DFT (PBEsol) predicts that S4 Sn1 Ti1 in Imma, No. 74 (at 1 GPa) has a mean atomic volume of 20.7 Å^3/atom. Stillinger-Weber (force field) predicts that Cd6 S3 Se1 Te2 in P3m1, No. 156 (+4.5% biaxial strain in the (0001) plane) has a mean atomic volume of 29.9 Å^3/atom. When unstrained GdAgS2 (P21) is measured, the volume is 22.65 Å³/atom (diffraction). DFT (PBE) gives GdAgS2 in R3m (-1.2% biaxial strain in the (0001) plane) a mean atomic volume of 26.8 Å^3/atom. When Se (P3121) at ambient pressure is measured, the volume is 26.10 Å³/atom (diffraction). PBE+D3(BJ) predicts that trigonal Se in P3$_{2}$21, No. 154 (at 2 GPa) has a mean atomic volume of 22.8 Å^3/atom.